DFT results

Crystal  Space group  System  Theory  Remark  Result  experiment
MnGa2  P4/mmm  -  r2SCAN  -  volume 16 Å³ per atom  -
Ag2CdSiS4  Pmn21  -0.8% biaxial strain in the (010) plane  LDA  -  computed band gap 0.9 eV  unstrained Ag2CdSiS4 (Pmn21): band gap 2.56 eV (powder, diffuse reflectance)
TaZnGa2  P4/mmm  -  r2SCAN+rVV10  -  D(E) averaged from about 0.2 eV below to about 0.2 eV above EF 0.446 states/eV per atom; average Fermi velocity 6.738 10⁵ m/s  -
Ti2ZrVGe2  P-4m2  -  WC  doubtful: it includes the strain energy of another functional's geometry  mixing energy relative to TiVGe and TiZrGe in the P4/nmm structure 33.64 meV/atom  -
ordered Zn0.5Cd0.5Se0.25S0.5Te0.25  Cm  -  LDA  -  average electron effective mass 0.09 mₑ  -
FeCo3Pt2  P2/m  -  TASK  -  net spin moment 1.6 μ_B/atom  -
Be3Zn3S2Se4  Cm  -  r2SCAN  -  average electron effective mass 0.24 mₑ  -
HfTaGaC  P-3m1  -  revTPSS  -  D(E) averaged from about 0.2 eV below to about 0.2 eV above EF 0.283 states/eV per atom  -
SnSi2Ge2  Cm  -  PBEsol  -  volume 24 Å³ per atom  -
perovskite KZnF3  -  -  LDA  -  formation enthalpy -2.9 eV atom⁻¹  -
La2ZnGe  Fm-3m  -  PBEsol  without LO-TO splitting  ω_max(Γ) 139 cm-1  -
Sr2H3Br  P-3m1  -  PBEsol  -  formation enthalpy -1.1 eV atom⁻¹  -
Y3As2Bi  P-3m1  biaxially strained by +0.8% in the (0001) plane  r2SCAN+D3(BJ)-ATM  -  volume 27 Å³ per atom  -
LaAuZn2Ge  I4mm  -  PBEsol  -  bulk modulus 93 GPa  -
LiLa2TaS4O2  P1  -  DD-r2SCANH  -  computed band gap 2.9 eV  -
CaZnGe  P4/nmm  -  HSE06  -  D(E) averaged from about 0.2 eV below to about 0.2 eV above EF 0.175 states/eV per atom  -
Fe5MoGe2  P-4m2  -  HSE06  -  formation enthalpy 0.0 eV atom⁻¹  -
CdZn3Te4  Pm  -  PBEsol  -  volume 29 Å³ per atom  -
Ba3LaN4  I4/mmm  -  HSE12s+SOC  -  D(E) averaged from about 0.2 eV below to about 0.2 eV above EF 0.323 states/eV per atom  -
CaMgSb  I4/mmm  -  PBEsol  -  volume 26 Å³ per atom  -
KHSe  R3m  -  PET-OMAD-S (machine-learned potential)  -  elastic tensor component C11 21.74 GPa; elastic tensor component C12 14.13 GPa; elastic tensor component C13 9.76 GPa; elastic tensor component C33 17.50 GPa; elastic tensor component C44 6.64 GPa  -
La2AuNi2  Immm  -  r2SCAN+rVV10  -  formation enthalpy -0.5 eV atom⁻¹  -
MgCu2SiS4  Pmn21  +0.5% biaxial strain in the (001) plane  LDA  -  E_strain 0.500 meV/atom; average in-plane normal stress (+ tensile, − compressive) 0.688 GPa  -
In2Ga2PAs3  Pmm2  -  HSE06  without LO-TO splitting  ω_max(Γ) 335 cm-1  -